Calculated properties

Calculations on zinc-blende indium antimonide with DFT-PBE yield a bulk modulus K of 37 GPa. Experimentally, it has a bulk modulus of 48.1 GPa (single crystal, 0 K, ultrasonic pulses).
With PET-OMat-S (machine-learned potential), we obtain for tetragonal barium iron tantalate (Ba2FeTaO6) [P4/mmm] a stiffness matrix element C44 of 96.77 GPa.